DFT results

[GGA-PBE] cubic Mn3Ga (Fm-3m), +4.5% uniaxial strain parallel to [110]: computed VBM–CBM gap = 0.00 eV; vs experiment: unstrained Mn3Ga (tetragonal DO22, I4/mmm): band gap 0 eV (a metal, no gap)
[r2SCAN+rVV10] NiCuIn (P3m1): D(E) averaged from about 0.2 eV below to about 0.2 eV above E_F = 0.489 states/eV per atom, Fermi-surface average of v_F = 5.957 10⁵ m/s
[GGA-PBEsol] SnCS4 (C2/m): atomic volume = 23.3 A^3/atom
[PET-OMAD-S (machine-learned potential)] CuSr2CBr (P4/mmm): Voigt–Reuss–Hill shear modulus = 20.63 GPa, Hill-averaged Young's modulus = 54.59 GPa
[GGA-PBEsol] MoP (P-6m2): D(E) averaged from about 0.2 eV below to about 0.2 eV above E_F = 0.392 states/eV per atom, Fermi-surface average of v_F = 6.198 10⁵ m/s
[GGA-PBEsol] Ho2O2S (P-3m1): highest spin moment of any atom = 3.839 Bohr magnetons; vs experiment: ordered moment 7.9 μB (for Ho, 1.5 K)
[r²SCAN] ordered AlP0.5Sb0.5 (P3m1), uniaxial [11-20] strain of -1.5%, laterally clamped: directional harmonic mean hole mass ⟨1/m_h*⟩⁻¹ = 0.284 m0, strain energy per atom = 2.207 meV/atom, stress along the uniaxial loading direction (positive for tension) = -1.934 GPa
[r2SCAN+D3(BJ)] InGaAl2N4 (P-42m), +0.5% (001) biaxial strain: atomic volume = 11.8 A^3/atom
[GGA-PBEsol] CuTaS3 (Pnma), -1% (001) biaxial strain: strain energy per atom = 1.627 meV/atom, average in-plane stress (σ_xx + σ_yy)/2 (tensile > 0) = -1.275 GPa
[GGA-PBEsol] LaLi2In (Fm-3m), P = 0.5 GPa: a-axis lattice constant = 7.002 Å, D_calc = 5.177 g/cc, ⟨d_NN⟩ = 3.032 Å, shortest center-to-vertex distance in the In coordination polyhedron = 3.032 Å, longest In–X distance (X = first-shell neighbor) = 3.032 Å, (V − V_0)/V_0 = -1.140 %
[MEAM (force field)] alpha-Ti (P6_3/mmc), -2.4% (10-10) biaxial strain, out-of-plane dimension fixed: strain energy per atom = 17.06 meV/atom, average in-plane stress (σ_xx + σ_yy)/2 (tensile > 0) = -6.834 GPa
[MACE-MPA-0 (machine-learned potential)] PbGeO2 (P4/nmm) (remark: doubtful: it includes the strain energy of another functional's geometry): enthalpy of formation = -1.14 eV atom⁻¹
[GGA-PBEsol] TaVO5 (P2_1/m), +3% (010) biaxial strain: atomic volume = 13.3 A^3/atom; vs experiment: unstrained TaVO5 (Pnma): volume 16.19 Å³/atom (diffraction)
[r2SCAN+rVV10] PbGe3 (P-4m2), same cell size and shape as SnGe3: C44 = 40.58 GPa, Voigt-Reuss-Hill Poisson ratio ν_VRH = 0.292, longitudinal wave velocity of the polycrystalline aggregate = 4.059 km s⁻¹, shear sound speed (polycrystalline) = 2.200 km s⁻¹, Debye characteristic temperature from elastic data = 248.4 K
[GGA-PBEsol] GdGaO3 (R3c): atomic volume = 11.2 A^3/atom
[rigid-ion Morse (force field)] ZrO2 (Pca2_1), -2% (001) biaxial strain: strain energy per atom = 18.40 meV/atom, average in-plane stress (σ_xx + σ_yy)/2 (tensile > 0) = -13.28 GPa
[HSE] rock-salt ScN (Fm-3m): computed VBM–CBM gap = 0.93 eV; vs experiment: band gap 1.2 eV (rock salt, ARPES)
[SevenNet-l3i5 (machine-learned potential)] LiAlSn2O6 (R3), +2.4% biaxial strain in the (0001) plane: atomic volume = 11.3 A^3/atom
[DFT-LDA] Pb2SnNbO6 (P4/mmm), P = 5 GPa: atomic volume = 12.8 A^3/atom
[MACE-MPA-0 (machine-learned potential)] HfW2N3 (P-3m1) (remark: doubtful: it relaxed to a cell whose proportions differ from the given one's by over 8%): bulk modulus K = 216 GPa
[HSE06@PBE] ordered W0.25Mo0.75S2 (Pmm2), +1.2% (010) biaxial strain: computed E_g (direct) = 1.987 eV
[GGA-PBE] PbTiTe3 (Amm2): atomic volume = 33.6 A^3/atom
[DFT-LDA] PtAu3Sn4 (P2/m): computed VBM–CBM gap = 0.00 eV
[mBJ] Sn2Sc2SeTe4 (Cm): directional harmonic mean hole mass ⟨1/m_h*⟩⁻¹ = 0.262 m0